Computed values

compound; symmetry; system; measured; method; result
Zr2SiGe3; Amm2, no. 38; -; -; r2SCAN; "theoretical density 6.699 g/cm^3; mean NN distance 2.754 angstrom; a-axis lattice constant 4.841 angstrom; lattice parameter b 4.748 angstrom; cell parameter along the c axis 9.239 angstrom; mean separation ⟨d⟩ between zirconium and its 10 closest neighbors 2.933 angstrom"
Ta3Pt; Pm-3n, no. 223; -; -; r2SCAN; "theoretical density 17.74 g/cm^3; mean NN distance 2.661 angstrom; a-axis lattice constant 5.169 angstrom; mean separation ⟨d⟩ between tantalum and its 14 closest neighbors 3.004 angstrom"
YSF; C2/m; -; YSF (hexagonal β, P63/mmc): density = 3.97 g/cm³ (X-ray density); HSE06; "theoretical density 3.990 g/cm^3; mean NN distance 2.447 angstrom; a-axis lattice constant 9.155 angstrom; lattice parameter b 3.930 angstrom; cell parameter along the c axis 6.721 angstrom; conventional-cell β 105.5 degrees"
PdRhAl4; P4/nmm, no. 129; SL with (m, n) = (2, 2); -; r2SCAN; "theoretical density 5.226 g/cm^3; mean NN distance 2.532 angstrom; a-axis lattice constant 4.143 angstrom; cell parameter along the c axis 11.74 angstrom; mean separation ⟨d⟩ between palladium and its 8 closest neighbors 2.553 angstrom; mean separation ⟨d⟩ between rhodium and its 8 closest neighbors 2.525 angstrom"
BaSrNi6; R-3m, no. 166; SL with (m, n) = (2, 2); -; PBEsol; "theoretical density 6.611 g/cm^3; mean NN distance 2.467 angstrom; a-axis lattice constant 4.040 angstrom; cell parameter along the c axis 61.52 angstrom"
BaSrNi2Zn2Si4; C222; -; -; r2SCAN; "theoretical density 5.348 g/cm^3; mean NN distance 2.608 angstrom; a-axis lattice constant 5.968 angstrom; lattice parameter b 10.21 angstrom; cell parameter along the c axis 5.969 angstrom; mean separation ⟨d⟩ between silicon and its 5 closest neighbors 2.483 angstrom"
FeCoC; P2/m, no. 10; SL with (m, n) = (1, 1); -; PBEsol; "theoretical density 7.882 g/cm^3; mean NN distance 1.884 angstrom; a-axis lattice constant 4.299 angstrom; lattice parameter b 2.827 angstrom; cell parameter along the c axis 4.396 angstrom; conventional-cell β 90.70 degrees"
MnNbCo4; Pmma, no. 51; SL with (m, n) = (2, 2); -; r2SCAN; "theoretical density 8.454 g/cm^3; mean NN distance 2.470 angstrom; a-axis lattice constant 4.701 angstrom; lattice parameter b 4.723 angstrom; cell parameter along the c axis 6.786 angstrom; mean separation ⟨d⟩ between niobium and its 16 closest neighbors 2.827 angstrom"
LaRuIrAsSi; P4mm, no. 99; SL with (m, n) = (1, 1); -; r2SCAN; "theoretical density 9.786 g/cm^3; mean NN distance 2.567 angstrom; a-axis lattice constant 4.186 angstrom; cell parameter along the c axis 10.37 angstrom; mean separation ⟨d⟩ between iridium and its 4 closest neighbors 2.479 angstrom; mean separation ⟨d⟩ between ruthenium and its 4 closest neighbors 2.395 angstrom"
Hg2SeS; P-4m2, no. 115; SL with (m, n) = (3, 3); -; PBEsol; "theoretical density 7.809 g/cm^3; mean NN distance 2.598 angstrom; a-axis lattice constant 4.259 angstrom; cell parameter along the c axis 18.01 angstrom; mean separation ⟨d⟩ between selenium and its 4 closest neighbors 2.652 angstrom; mean separation ⟨d⟩ between sulfur and its 4 closest neighbors 2.561 angstrom"
RbTlK2Cd2O4; P4mm; 2 + 2 superlattice; -; HSE06; "theoretical density 4.733 g/cm^3; mean NN distance 2.236 angstrom; a-axis lattice constant 4.061 angstrom; cell parameter along the c axis 27.95 angstrom; mean separation ⟨d⟩ between rubidium and its 5 closest neighbors 2.882 angstrom; mean separation ⟨d⟩ between thallium and its 5 closest neighbors 2.814 angstrom"
Hf3Nb3Sn2; R-3; 2 + 2 superlattice; -; r2SCAN; "theoretical density 10.84 g/cm^3; mean NN distance 2.716 angstrom; a-axis lattice constant 7.684 angstrom; cell parameter along the c axis 18.90 angstrom; mean separation ⟨d⟩ between hafnium and its 14 closest neighbors 3.181 angstrom; mean separation ⟨d⟩ between niobium and its 14 closest neighbors 3.146 angstrom"
orthorhombic SiS2; -; -; density = 2020 kg/m³ (298 K), a = 5.564 Å (structure determination, on the paper's own axes); HSE06+D3; "theoretical density 1.955 g/cm^3; mean NN distance 2.126 angstrom; a-axis lattice constant 5.564 angstrom; lattice parameter b 10.18 angstrom; cell parameter along the c axis 5.534 angstrom; mean separation ⟨d⟩ between sulfur and its 2 closest neighbors 2.126 angstrom"
Zr6CN; P312, no. 149; -; -; r2SCAN; "theoretical density 6.352 g/cm^3; mean NN distance 2.279 angstrom; a-axis lattice constant 5.711 angstrom; cell parameter along the c axis 5.306 angstrom; mean separation ⟨d⟩ between zirconium and its 2 closest neighbors 2.286 angstrom"
ZrTiSe2S2; Pm, no. 6; SL with (m, n) = (1, 1); -; r2SCAN+D3(BJ); "theoretical density 4.488 g/cm^3; mean NN distance 2.501 angstrom; a-axis lattice constant 5.930 angstrom; lattice parameter b 3.607 angstrom; cell parameter along the c axis 6.248 angstrom; conventional-cell β 90.12 degrees"
TiS2; R-3m; -; TiS2 (CdI2 type, P-3m1): density = 3.242 g/cm³ (single crystal, measured density); r2SCAN+rVV10; "theoretical density 3.171 g/cm^3; mean NN distance 2.420 angstrom; a-axis lattice constant 3.411 angstrom; cell parameter along the c axis 34.92 angstrom; mean separation ⟨d⟩ between sulfur and its 3 closest neighbors 2.420 angstrom"
NaNbO3; Pm-3m, no. 221; -; "a = 3.9 Å (perovskite, cubic perovskite cell); NaNbO3 (orthorhombic, Pbcm): density = 4.55 g/cm³"; HSE06; "theoretical density 4.484 g/cm^3; mean NN distance 2.128 angstrom; a-axis lattice constant 3.930 angstrom; mean separation ⟨d⟩ between sodium and its 12 closest neighbors 2.779 angstrom"
Ca4AgAuO6; C2/m, no. 12; SL with (m, n) = (2, 2); -; r2SCAN; "theoretical density 5.658 g/cm^3; mean NN distance 2.203 angstrom; a-axis lattice constant 10.37 angstrom; lattice parameter b 4.652 angstrom; cell parameter along the c axis 13.89 angstrom; conventional-cell β 100.7 degrees"
ZnSnAsP; P-4, no. 81; SL with (m, n) = (2, 2); -; HSE06; "theoretical density 5.003 g/cm^3; mean NN distance 2.459 angstrom; a-axis lattice constant 5.770 angstrom; cell parameter along the c axis 11.56 angstrom; mean separation ⟨d⟩ between phosphorus and its 4 closest neighbors 2.470 angstrom; mean separation ⟨d⟩ between arsenic and its 4 closest neighbors 2.536 angstrom"
ZrVCN; Pmma, no. 51; -; -; r2SCAN; "theoretical density 6.478 g/cm^3; mean NN distance 2.168 angstrom; a-axis lattice constant 5.286 angstrom; lattice parameter b 3.032 angstrom; cell parameter along the c axis 5.379 angstrom; mean separation ⟨d⟩ between vanadium and its 6 closest neighbors 2.212 angstrom"
TaTi; P-6m2, no. 187; SL with (m, n) = (1, 1); -; r2SCAN; "theoretical density 10.61 g/cm^3; mean NN distance 2.921 angstrom; a-axis lattice constant 2.921 angstrom; cell parameter along the c axis 4.847 angstrom; mean separation ⟨d⟩ between titanium and its 12 closest neighbors 2.937 angstrom; mean separation ⟨d⟩ between tantalum and its 12 closest neighbors 2.937 angstrom"
L12 MnNi3; -; -; a = 3.59 Å (L1_2); PBEsol; "theoretical density 8.910 g/cm^3; mean NN distance 2.478 angstrom; a-axis lattice constant 3.505 angstrom; mean separation ⟨d⟩ between manganese and its 12 closest neighbors 2.478 angstrom"
V3Mo3Sn2; R32, no. 155; SL with (m, n) = (1, 1); -; r2SCAN; "theoretical density 8.971 g/cm^3; mean NN distance 2.568 angstrom; a-axis lattice constant 7.096 angstrom; cell parameter along the c axis 8.635 angstrom; mean separation ⟨d⟩ between molybdenum and its 14 closest neighbors 2.909 angstrom; mean separation ⟨d⟩ between vanadium and its 14 closest neighbors 2.911 angstrom"
V4MnCrAl2; P-4m2; 1 + 1 superlattice; -; r2SCAN; "theoretical density 5.911 g/cm^3; mean NN distance 2.395 angstrom; a-axis lattice constant 4.655 angstrom; cell parameter along the c axis 4.727 angstrom; mean separation ⟨d⟩ between manganese and its 14 closest neighbors 2.714 angstrom; mean separation ⟨d⟩ between chromium and its 14 closest neighbors 2.714 angstrom"
cubic CaZrO3; Pm-3m; -; "a = 4.02 Å (diffraction); CaZrO3 (perovskite type, Pnma): density = 4.621 g/cm³ (X-ray cell volume)"; HSE06; "theoretical density 4.312 g/cm^3; mean NN distance 2.221 angstrom; a-axis lattice constant 4.102 angstrom; mean separation ⟨d⟩ between zirconium and its 6 closest neighbors 2.051 angstrom"
Sb3TeS; P2/m, no. 10; SL with (m, n) = (1, 1); -; r2SCAN; "theoretical density 5.855 g/cm^3; mean NN distance 2.848 angstrom; a-axis lattice constant 7.163 angstrom; lattice parameter b 4.103 angstrom; cell parameter along the c axis 10.55 angstrom; conventional-cell β 106.2 degrees"
cubic VN; -; -; density = 6.1 g/cm³ (given as specific gravity), a = 4.136 Å (fcc metal lattice, 298 K); r2SCAN; "theoretical density 6.233 g/cm^3; mean NN distance 2.053 angstrom; a-axis lattice constant 4.106 angstrom; mean separation ⟨d⟩ between vanadium and its 6 closest neighbors 2.053 angstrom"
YGa2; Fd-3m, no. 227; -; -; PBEsol; "theoretical density 6.683 g/cm^3; mean NN distance 2.873 angstrom; a-axis lattice constant 7.685 angstrom; mean separation ⟨d⟩ between yttrium and its 16 closest neighbors 3.222 angstrom"
B2AsP; P-4m2, no. 115; SL with (m, n) = (2, 2); -; HSE06; "theoretical density 4.227 g/cm^3; mean NN distance 2.001 angstrom; a-axis lattice constant 3.283 angstrom; cell parameter along the c axis 9.297 angstrom; mean separation ⟨d⟩ between phosphorus and its 4 closest neighbors 1.981 angstrom; mean separation ⟨d⟩ between arsenic and its 4 closest neighbors 2.042 angstrom"
Mg2Pt2AlGa; P-3m1, no. 164; SL with (m, n) = (2, 2); -; r2SCAN; "theoretical density 9.262 g/cm^3; mean NN distance 2.649 angstrom; a-axis lattice constant 4.390 angstrom; cell parameter along the c axis 11.51 angstrom; mean separation ⟨d⟩ between gallium and its 3 closest neighbors 2.535 angstrom; mean separation ⟨d⟩ between aluminum and its 3 closest neighbors 2.536 angstrom"
CdRu2P; Cmcm; -; -; r2SCAN; "theoretical density 9.389 g/cm^3; mean NN distance 2.440 angstrom; a-axis lattice constant 3.073 angstrom; lattice parameter b 13.19 angstrom; cell parameter along the c axis 6.030 angstrom; mean separation ⟨d⟩ between cadmium and its 13 closest neighbors 2.992 angstrom"
ReB; I41/amd; -; -; r2SCAN; "theoretical density 16.24 g/cm^3; mean NN distance 2.018 angstrom; a-axis lattice constant 2.954 angstrom; cell parameter along the c axis 18.47 angstrom; mean separation ⟨d⟩ between rhenium and its 7 closest neighbors 2.341 angstrom"